Computed values

Formula & Space group & System & Theory & Remark & Result & lab value \\
\hline
AlSbO4 & P3221 & - & DFT (PBE) & - & density 3.597 g/cm³; mean distance to the nearest neighbour 1.792 Å; lattice constant a 5.324 Å; lattice constant c 12.00 Å; mean distance from the Sb site to its 4 nearest neighbours 1.890 Å & - \\
Co2PtPd & Pmmm & spins alternating (010) planes & DFT (PBE) & - & density 13.01 g/cm³; mean distance to the nearest neighbour 2.641 Å & - \\
In2O7Sn2 & Fd-3m & - & r2SCAN meta-GGA & - & density 7.175 g/cm³; mean distance to the nearest neighbour 2.085 Å; lattice constant a 10.23 Å; mean distance from the Sn site to its 6 nearest neighbours 2.036 Å & - \\
F10PSb & P-1 & - & PBE+D3(BJ) & - & density 3.363 g/cm³; mean distance to the nearest neighbour 1.745 Å; lattice constant a 5.261 Å; lattice constant b 5.430 Å; lattice constant c 7.180 Å; mean distance from the Sb site to its 6 nearest neighbours 1.939 Å & - \\
AlCNb2 MAX phase & - & - & DFT (PBEsol) & - & density 6.530 g/cm³; mean distance to the nearest neighbour 2.339 Å; lattice constant a 3.089 Å; lattice constant c 13.83 Å; mean distance from the Nb site to its 3 nearest neighbours 2.168 Å & density = 6.5 g/cm³, a = 3.107, c = 13.888 Å (X-ray diffraction) \\
Cr3Si-type Nb3Rh & - & biaxial ε_∥ = -0.8%, (001) plane & DFT (PBEsol) & - & density 9.634 g/cm³; mean distance to the nearest neighbour 2.614 Å; shortest distance from Nb to its first shell of neighbours 2.531 Å; longest distance from Nb to its first shell of neighbours 3.129 Å; strain normal to the (001) plane 0.480 % & - \\
In3ScO6 & R-3 & R-3 order with 50% unlike pairs & DFT (PBEsol) & - & density 6.503 g/cm³; mean distance to the nearest neighbour 2.097 Å; lattice constant a 5.448 Å; lattice constant c 28.93 Å & - \\
ZrTiS4 & I-4m2 & - & DFT (PBEsol) & - & density 3.507 g/cm³; mean distance to the nearest neighbour 2.425 Å; lattice constant a 4.932 Å; lattice constant c 10.41 Å; mean distance from the S site to its 3 nearest neighbours 2.465 Å & - \\
GaCu3 & Pm-3m & - & DFT (PBE) & - & density 8.441 g/cm³; mean distance to the nearest neighbour 2.626 Å; lattice constant a 3.714 Å; mean distance from the Ga site to its 12 nearest neighbours 2.626 Å & - \\
C2SiTa & Pmm2 & - & rev-vdW-DF2 & - & density 8.330 g/cm³; mean distance to the nearest neighbour 1.823 Å; lattice constant a 2.596 Å; lattice constant b 2.892 Å; lattice constant c 6.189 Å; mean distance from the Ta site to its 4 nearest neighbours 2.454 Å & - \\
N3V2Zr & I4/mmm & - & DFT (PBEsol) & - & density 6.614 g/cm³; mean distance to the nearest neighbour 2.008 Å; lattice constant a 3.030 Å; lattice constant c 12.86 Å; mean distance from the V site to its 6 nearest neighbours 2.138 Å & - \\
plumbous oxide & Cmce & - & rev-vdW-DF2 & - & density 9.721 g/cm³; mean distance to the nearest neighbour 2.253 Å; lattice constant a 4.935 Å; lattice constant b 5.140 Å; lattice constant c 12.02 Å; mean distance from the Pb site to its 4 nearest neighbours 2.423 Å & PbO (phase not stated): density = 9.3 g/cm³ \\
CdMgNiY2 & Cmmm & - & DFT (PBEsol) & - & density 5.522 g/cm³; mean distance to the nearest neighbour 2.806 Å; lattice constant a 10.80 Å; lattice constant b 11.55 Å; lattice constant c 3.599 Å; mean distance from the Cd site to its 9 nearest neighbours 3.112 Å & - \\
AlAs2FeO6 & C2/m & - & DFT (PBEsol) & - & density 5.094 g/cm³; mean distance to the nearest neighbour 1.853 Å; lattice constant a 5.659 Å; lattice constant b 5.155 Å; lattice constant c 7.345 Å; β of the conventional cell 90.03 ° & - \\
ordered NbMoS2.5Se1.5 & P3m1 & - & PBE+D3(BJ) & - & density 5.686 g/cm³; mean distance to the nearest neighbour 2.464 Å; lattice constant a 3.268 Å; lattice constant c 24.46 Å; mean distance from the Mo site to its 6 nearest neighbours 2.450 Å & - \\
Ag2GeMnS4 & I-42m & - & DFT (PBEsol) & not the ground state & density 5.358 g/cm³; mean distance to the nearest neighbour 2.418 Å; lattice constant a 6.948 Å; lattice constant c 6.055 Å; mean distance from the S site to its 2 nearest neighbours 2.325 Å & - \\